Simulation summary

When Cd4S2SeTe (space group I-42m) is calculated with DFT (r2SCAN) (remark: without LO-TO splitting), the top zone-centre optical mode is 264 cm-1.

When Au3InSb2 (space group I4/mmm) is calculated with rev-vdW-DF2 (remark: without LO-TO splitting), the top zone-centre optical mode is 138 cm-1.

When NiAs-type IrSn (space group P63/mmc) (+0.5% biaxial strain in the (11-20) plane) is calculated with DFT (r2SCAN) (remark: without LO-TO splitting), the top zone-centre optical mode is 171 cm-1.

We ran DFT (PBEsol) on HP-clinoenstatite magnesium metasilicate (remark: without LO-TO splitting) and found that its top zone-centre optical mode is 1047 cm-1. In the lab, MgSiO3 (R-3) shows a highest zone-centre phonon of 802 cm⁻¹ (powder, 293 K, Raman spectroscopy).

We ran DFT (PBEsol) on SnZn4Te5 (space group Imm2) (remark: without LO-TO splitting) and found that its top zone-centre optical mode is 190 cm-1.

We ran DFT (r2SCAN) on Cu4PdSb (space group F-43m) (remark: without LO-TO splitting) and found that its top zone-centre optical mode is 326 cm-1.

When As4GaIn4P (space group Imm2) (-0.8% uniaxial strain along [010]) is calculated with BEEF-vdW (remark: without LO-TO splitting), the top zone-centre optical mode is 299 cm-1.

We ran DFT (PBEsol) on Ga2NP (space group Pmm2) (remark: without LO-TO splitting) and found that its top zone-centre optical mode is 617 cm-1.

We ran optPBE-vdW on HfNiRuZn (space group Pmmm) (remark: without LO-TO splitting) and found that its top zone-centre optical mode is 231 cm-1.

When As2HfTi2Zr (space group I4mm) (at 5 GPa) is calculated with DFT (PBEsol) (remark: without LO-TO splitting), the top zone-centre optical mode is 373 cm-1.

We ran MACE-MPA-0 (machine-learned potential) on AuRh (space group P-6m2) (on the lattice of IrRh) (remark: without LO-TO splitting) and found that its top zone-centre optical mode is 269 cm-1.

When chalcopyrite-type zinc germanium phosphide (+1% biaxial strain in the (110) plane, other dimensions held) is calculated with DFT (r2SCAN) (remark: without LO-TO splitting), the top zone-centre optical mode is 383 cm-1. In experiments on unstrained ZnGeP2 (I-42d), the highest zone-centre phonon is 399 cm⁻¹ (optical phonon spectroscopy).

When strontium orthosilicate (space group P21/m) is calculated with hybrid DFT (HSE06) (remark: without LO-TO splitting), the top zone-centre optical mode is 924 cm-1.

When θ-Al2Cu (space group I4/mcm) is calculated with vdW-DF-C09 (remark: without LO-TO splitting), the top zone-centre optical mode is 326 cm-1.

We ran hybrid DFT (HSE06) on CsNa2NbO4 (space group I-42m) (remark: without LO-TO splitting) and found that its top zone-centre optical mode is 829 cm-1.

We ran hybrid DFT (HSE06) on Al3CoRu2 (space group Cmmm) (remark: without LO-TO splitting) and found that its top zone-centre optical mode is 400 cm-1.

When Al4CuNiRh6 (space group I4/mmm) (-1.5% biaxial strain in the (100) plane) is calculated with DFT (PBEsol) (remark: without LO-TO splitting), the top zone-centre optical mode is 386 cm-1.

We ran PET-OMAD-S (machine-learned potential) on CoGeMg (space group P4/nmm) (+1.5% biaxial strain in the (001) plane) (remark: without LO-TO splitting) and found that its top zone-centre optical mode is 283 cm-1.

We ran DFT (PBEsol) on hexagonal magnesium boron nitride (-3% biaxial strain in the (0001) plane) (remark: without LO-TO splitting) and found that its top zone-centre optical mode is 1839 cm-1.

When BaLiN (space group I4mm) is calculated with DFT (PBEsol) (remark: without LO-TO splitting), the top zone-centre optical mode is 618 cm-1.

When K7O6Ta (space group R3) is calculated with DFT (PBEsol) (remark: without LO-TO splitting), the top zone-centre optical mode is 621 cm-1.

When Mg4RbSr (space group F-43m) is calculated with MACE-MPA-0 (machine-learned potential) (remark: without LO-TO splitting), the top zone-centre optical mode is 183 cm-1.

When BCuTi (space group Cmcm) (-0.75% biaxial strain in the (001) plane) is calculated with DFT (PBEsol) (remark: without LO-TO splitting), the top zone-centre optical mode is 864 cm-1.

We ran DFT (PBEsol) on ordered Cd0.375Zn0.625O (space group P3m1) (remark: without LO-TO splitting) and found that its top zone-centre optical mode is 559 cm-1.

We ran DFT (r2SCAN) on ordered In0.5Ga0.5Sb (space group R3m) (remark: without LO-TO splitting) and found that its top zone-centre optical mode is 214 cm-1.

When CaS3SrZn (space group C2/c) is calculated with MACE-MPA-0+D3(BJ) (machine-learned potential) (remark: without LO-TO splitting), the top zone-centre optical mode is 303 cm-1.

When CsHgSe3Y (space group Cmcm) is calculated with DFT (r2SCAN) (remark: without LO-TO splitting), the top zone-centre optical mode is 204 cm-1.

When ordered Mg0.2Hg0.8O (space group I4/m) is calculated with DFT (r2SCAN) (remark: without LO-TO splitting), the top zone-centre optical mode is 395 cm-1.

We ran DFT (r2SCAN) on Hg4MgSe4Te (space group Imm2) (remark: without LO-TO splitting) and found that its top zone-centre optical mode is 278 cm-1.

We ran hybrid DFT (HSE06) on HgTi (space group Pmma) (on the lattice of TiAu) (remark: without LO-TO splitting) and found that its top zone-centre optical mode is 271 cm-1.

When B2 rhodium aluminide (space group Pm-3m) (-3% biaxial strain in the (110) plane, other dimensions held) is calculated with DFT (PBEsol) (remark: without LO-TO splitting), the top zone-centre optical mode is 352 cm-1.

We ran MACE-MPA-0 (machine-learned potential) on MoFe3Si2 (space group P4/mmm) (+0.8% uniaxial strain along [001]) (remark: without LO-TO splitting) and found that its top zone-centre optical mode is 312 cm-1.